DFT results

Q: What does PBE give for a (010) slab of α-HAlO2 (7.1-Å-thick slab) (remark: doubtful: it includes the strain energy of another functional's geometry)?
A: The surface energy γ is 1.7 J/m2.
As measured, HAlO2 (boehmite, Cmcm) has a mean surface energy of 0.5 J/m² (surface enthalpy).

Task: estimate the PBE result for a (11-20) slab of Ga2In3P4As (R3m, rhombohedral) (8.2-Å-thick slab).
Answer: electron affinity 3.9 eV

Task: estimate the LDA result for a neutral vacant tungsten site in 2H-WSe2 (W-rich limit, 24-atom supercell) (remark: doubtful: it includes the strain energy of another functional's geometry).
Answer: ΔEf 4.7 eV

Q: What does LDA give for Sb substituting for W (site 1 of 4) in W2S3Se (Pmm2) (12.5% Sb) (remark: doubtful)?
A: The total spin magnetic moment of the cell is 0.000 Bohr magnetons and the largest atomic spin magnetic moment is 0.000 Bohr magnetons.

Task: estimate the r²SCAN result for hafnium-site vanadium in cubic HfSrO3 (substitution level 1/8).
Answer: total spin magnetic moment of the cell 1 Bohr magnetons and largest atomic spin magnetic moment 0.996 Bohr magnetons

Task: estimate the PBEsol result for a 2D sheet of TiSSe (remark: doubtful: the average over energy may be far from the value at the Fermi level itself, and can even change the other way).
Answer: mean density of states in a window of roughly ±0.4 eV centred on EF 0.242 states/eV per atom

Q: What does PBE give for a (110) slab of chalcopyrite InCuTe2 (8.9-Å-thick slab)?
A: The mean nearest-neighbour (NN) spacing is 2.621 Å, the slab thickness d between the centres of the outermost atoms is 7.099 Å and the minimum distance between any two atoms is 2.517 Å.

Q: What does LDA give for a (111) slab of 3C-Ag (16.8-Å-thick slab) (remark: doubtful: the differences between the cells may be largely numerical noise or rounding)?
A: The mean density of states in a window of roughly ±0.2 eV centred on EF is 0.285 states/eV per atom.

Q: What does MACE-MPA-0 (machine-learned potential) give for the (001) surface of CrSb2 (Pnnm) (6.3 Å film) (remark: not the ground state)?
A: The surface energy γ is 0.7 J/m2.

Task: estimate the PET-OMAD-S (machine-learned potential) result for a (11-20) slab of CuLuS2 (P3m1, trigonal) (7.6-Å-thick slab).
Answer: surface energy γ 0.7 J/m2

Q: What does LDA give for In3La (Pm-3m, cubic)?
A: The mean density of states in a window of roughly ±0.2 eV centred on EF is 0.557 states/eV per atom.

Task: estimate the LDA result for a neutral molybdenum-on-tellurium antisite in MoSeTe (P-6m2, hexagonal) (24-atom simulation cell) (remark: doubtful).
Answer: total spin magnetic moment of the cell 0.186 Bohr magnetons and largest atomic spin magnetic moment 0.078 Bohr magnetons

Q: What does MACE-MPA-0 (machine-learned potential) give for GaNi2As (Pmn2_1, orthorhombic)?
A: The ΔHf is -0.3 eV/atom.

Q: What does SevenNet-0 (machine-learned potential) give for a (100) slab of FeNi3 (I4/mmm, tetragonal) (5.3-Å-thick slab)?
A: The surface energy γ is 2.0 J/m2.

Q: What does PBE give for a neutral germanium-on-silicon antisite in SnGeSiN4 (P2_1/m, monoclinic) (28-atom simulation cell)?
A: The mean radial displacement of the defect's first coordination shell (positive outward) is 0.086 Å and the max. displacement of host atoms is 0.159 Å.

Task: estimate the PBEsol result for a (010) slab of GaAl3P4 (Cm, monoclinic) (5.8-Å-thick slab).
Answer: calculated minimum direct energy gap 1.196 eV

Task: estimate the LDA result for the (110) surface of InPbTe2 (P4/mmm) (12.6 Å film).
Answer: calculated VBM–CBM gap 0.0 eV

Task: estimate the PET-MAD-S 1.6 (machine-learned potential) result for tin-site indium in Heusler SnAg2Li (Fm-3m, cubic) (substitution level 1/8).
Answer: substitution energy E_sub -0.1 eV

Task: estimate the PBEsol result for a neutral Li interstitial in delafossite ScCuO2 (R-3m) (28-atom cell, from the pure elements).
Answer: ΔEf 0.4 eV

Task: estimate the PBE result for a (001) slab of PdPtTe4 (P2_1/c, monoclinic) (13.3-Å-thick slab).
Answer: vacuum work function 4.1 eV

Q: What does r²SCAN give for a neutral hydrogen interstitial in AlGaAs2 (Cm, monoclinic) (32-atom cell, chemical potentials of the pure elements)?
A: The ΔEf is 1.9 eV.

Task: estimate the PET-MAD-S 1.6 (machine-learned potential) result for a (11-20) slab of Ga2AsSb (R3m, rhombohedral) (8.3-Å-thick slab).
Answer: surface energy γ 0.6 J/m2

Q: What does PBEsol give for a (010) slab of Hg2SSe (Cm, monoclinic) (6.4-Å-thick slab)?
A: The ionisation energy is 5.7 eV.

Task: estimate the PBE result for the (110) surface of fluorite-type CoSi2 (Fm-3m) (5.6 Å film).
Answer: vacuum work function 4.7 eV
Experimentally, CoSi2 (Fm-3m) has a work function of 4.77 eV (photoemission in ultrahigh vacuum).